According to HSE06+D3, a nanosheet of Pb2KC2O6F [P6_3/mmc] (1L nanosheet) has a calculated band gap of 4.44 eV. Experiment gives bulk Pb2KC2O6F (P63/mmc) a band gap of 3.9 eV (UV-vis absorption edge).
At the LDA level, AlAuTi [P-6m2] shows a DOS within ~0.2 eV of EF of 0.851 states/eV per atom and an average vF of 2.916 10⁵ m/s.
According to r2SCAN, Mn2V2Cr3Ru [Pmmm] (remark: doubtful) has a DOS within ~0.4 eV of EF of 0.422 states/eV per atom, a near-EF spin polarization of 67.14 %, a polycrystalline shear modulus in the Voigt-Reuss-Hill approximation of 83.28 GPa, a VRH-averaged elastic modulus E of 209.8 GPa, a Γ-point frequency of the computational cell's topmost phonon branch of 295.0 cm-1 and a maximum local spin moment of 3.515 Bohr magnetons.
At the r2SCAN+D3(BJ) level, the point defect Br_Te (site 3 of 3) in Mo4S2Se3Te3 [P1] (1-in-6 replacement) shows a substitution energy E_sub of 0.39 eV.
At the BEEF-vdW level, Ga4N3P [R3m] shows a DOS within ~0.2 eV of EF of 0.056 states/eV per atom.
At the PBEsol level, WMoIrAg [Pmm2] shows a Debye temperature from elastic wave velocities of 358.2 K.
At the HSE12s level, a sheet of NbGeTe4 [Cmc21] (1 layer) shows a DOS within ~0.2 eV of EF of 0.364 states/eV per atom.
At the HSE03 level, a Hf5C4N(0 0 1) slab [I4/m] (9.2 Å thin film) shows a vacuum work function of 3.48 eV.